Calculated properties

At the LDA level, wurtzite CdTe (P6₃mc) (wurtzite-type initial configuration) shows a calculated minimum vertical band gap of 0.672 eV. Experiment gives CdTe (P63mc) a band gap of 1.47 eV (film, UV-Vis absorption).